DFT results

* cubic NiSi2 (space group Fm-3m, no. 225), -1% biaxial strain in the (001) plane: DFT-PBEsol V/N 13.0 Å3/atom; vs observed: unstrained NiSi2 (Fm-3m): volume = 13.17 Å³/atom (diffraction)
* rhombohedral Cu2SnGeO6 (space group R3, no. 146): SevenNet-0 (machine-learned potential) (remark: without LO-TO splitting) highest-frequency Γ mode without LO–TO splitting 569 cm^-1
* cubic BN (space group F-43m, no. 216), -1.6% biaxial strain in the (001) plane: MACE-MPA-0+D3(BJ) (machine-learned potential) V/N 5.8 Å3/atom; vs observed: unstrained BN (F-43m): volume = 5.91 Å³/atom (diffraction)
* chalcopyrite BeSiN2: DFT-PBE (remark: without LO-TO splitting) highest-frequency Γ mode without LO–TO splitting 869 cm^-1
* trigonal ordered Ga0.5Al0.5N (space group P3m1, no. 156), P3m1 order with 33% unlike pairs: DFT-HSE06 calculated Eg 4.08 eV
* GeBi2Se2Te2 (space group R-3m): r2SCAN+rVV10 (remark: doubtful: it includes the strain energy of another functional's geometry) E_form -0.02 eV atom⁻¹
* 3R-MoS2 (space group R3m, no. 160), +2.4% uniaxial strain along [11-20]: GFN1-xTB (tight binding) (remark: doubtful: it relaxed to a cell whose proportions differ from the given one's by over 8%) min. optical phonon freq. at Γ (imag. as negative) 232.0 cm^-1
* orthorhombic MnPtPdNi (space group Pmmm, no. 47): DFT-PBE total magnetic moment per atom 1.19 Bohr magnetons per atom
* cubic SrTiO3 (space group Pm-3m), -0.5% uniaxial strain along [001]: GW (G₀W₀@PBE) calculated direct gap Eg,dir 3.670 eV; vs observed: unstrained SrTiO3 (cubic perovskite, Pm-3m): smallest direct gap = 3.77 eV (single crystal, 300 K, spectroscopic ellipsometry)
* tetragonal Ge5Si (space group I-4m2, no. 119): GFN1-xTB (tight binding) V/N 23.9 Å3/atom
* hexagonal MoReTe4 (space group P-6m2, no. 187): DFT-PBE (remark: doubtful: it includes the strain energy of another functional's geometry) E_form 0.06 eV atom⁻¹
* tetragonal Au2HgSiTe4 (space group I-42m, no. 121): MACE-MPA-0+D3(BJ) (machine-learned potential) bulk elastic modulus 49 GPa
* orthorhombic MgCaF4 (space group Cmmm, no. 65): DFT-PBE (remark: without LO-TO splitting) highest-frequency Γ mode without LO–TO splitting 460 cm^-1
* YScIn2Al2N6 (space group P3m1), +0.5% uniaxial strain along [0001]: DFT-PBE calculated Eg 1.42 eV
* rhombohedral PtNiSi4 (space group R-3m, no. 166), at 2.5 GPa: WC N(E) within ~0.2 eV of EF 0.321 states/eV per atom
* cubic V6AlSb (space group Pm-3, no. 200), -1.5% biaxial strain in the (111) plane: DFT-PBE a-axis lattice constant 4.868 angstrom, ρ 6.549 g/cm^3, average nearest-neighbor distance ⟨dNN⟩ 2.431 angstrom, minimum first-shell distance around Al 2.689 angstrom, d_max from Al to its first coordination shell 2.711 angstrom, relative change in the (111) interplanar spacing 2.331 %
* GeScBiTe4 (space group Cccm): DFT-r2SCAN E_form -0.49 eV atom⁻¹
* paraelectric hexagonal YMnO3 (space group P63/mmc, no. 194), +1% biaxial strain in the (10-10) plane: DFT-PBE length of lattice vector c 11.45 angstrom, ρ 4.956 g/cm^3, minimum first-shell distance around Mn 1.898 angstrom, relative change in the (10-10) interplanar spacing -1.131 %; vs observed: unstrained YMnO3 (hexagonal, P63cm): density = 5.14 g/cm³ (single crystal)
* monoclinic PtPdAu2 (space group P2/m, no. 10), +1.5% uniaxial strain along [100]: PET-MAD-S 1.6 (machine-learned potential) V/N 16.3 Å3/atom
* orthorhombic HfTaSi (space group Ima2, no. 46): DFT-PBEsol V/N 16.9 Å3/atom
* tetragonal LiNaO (space group P4/nmm, no. 129), -2.4% biaxial strain in the (001) plane, other dimensions held: GW (G₀W₀@LDA) calculated Eg 6.37 eV
* orthorhombic NiSiSb (space group Pbca, no. 61): DFT-PBE V/N 17.2 Å3/atom
* tetragonal BaLaMn2Sb4 (space group I4mm, no. 107), +1.2% biaxial strain in the (110) plane: DFT-PBE V/N 28.7 Å3/atom
* tetragonal AlPO4 (space group I-4, no. 82): DFT-r2SCAN V/N 15.4 Å3/atom; vs observed: volume = 12.94 Å³/atom (diffraction)